DFT results

Crystal  Space group  Case  Functional  Remark  Result  expt.
Ba2SrMg2As4  C2/m  -  vdW-DF3-opt2  doubtful: it includes the strain energy of another functional's geometry  energy of mixing from Ba3Mg2As4 and Sr3Mg2As4 in the C2/m structure -11.69 meV/atom  -
Mg-In-Ga compound Mg2In6Ga  Immm, orthorhombic  -  DFT-r2SCAN  -  formation energy 0.0 eV per atom  -
lead cadmium telluride (Pb2CdTe3)  P-3m1, trigonal  (11-20) facet, 11.1 Å film  TASK  -  electron affinity 3.3 eV  -
Hf-Rh-Au compound Hf4RhAu  P4/mmm, tetragonal  Ti-for-Hf substitution (Ti_Hf) (13-fold site), 1 in 16  optPBE-vdW  -  density of states within about 0.4 eV of the Fermi level 0.621 states/eV per atom  -
manganese palladium oxide (MnPdO4)  -  Cl-for-O substitution (Cl_O) (next to 2 Mn and 1 Pd) in a sheet, 1 in 24  DFT-PBEsol  not the ground state; doubtful  ionization potential 6.5 eV  -
Ti-Ni-Ag-Al compound Ti3Ni2AgAl15  Cm, monoclinic  -  DFT-r2SCAN  -  mean distance from Ni to its 6 nearest neighbours 2.515 Å; mean distance from Ag to its 6 nearest neighbours 2.611 Å  -
Sc4TeSe3  Pm-3m  -  DFT-r2SCAN  -  density of states within about 0.4 eV of the Fermi level 0.680 states/eV per atom  -
mercury zinc telluride (Hg2ZnTe3)  P3m1, trigonal  (11-20) facet, 6.7 Å film  HSE12s  -  ionization potential 5.5 eV  -
Mg-Sc-Pt compound Mg2Sc2Pt3  R-3m, rhombohedral  -  MS1  -  calculated band gap 0.0 eV  -
Zr-Nb-Al compound Zr3NbAl12  P4mm, tetragonal  neutral Zr monovacancy (V_Zr) (site 1 of 3), 64-atom cell, from the pure elements  rev-vdW-DF2  doubtful: it includes the strain energy of another functional's geometry  formation energy 2.5 eV  -
ZrTi2PdO  I4/mcm  C substituting for O, 1 in 6  MACE-MPA-0 (machine-learned potential)  -  substitution energy 3.8 eV  -
pyrite palladium diselenide  -  (010) facet, 12.0 Å film  DFT-HSE06  -  calculated band gap 0.0 eV  bulk PdSe2 (Pbca): band gap 0.4 eV (powder, resistivity)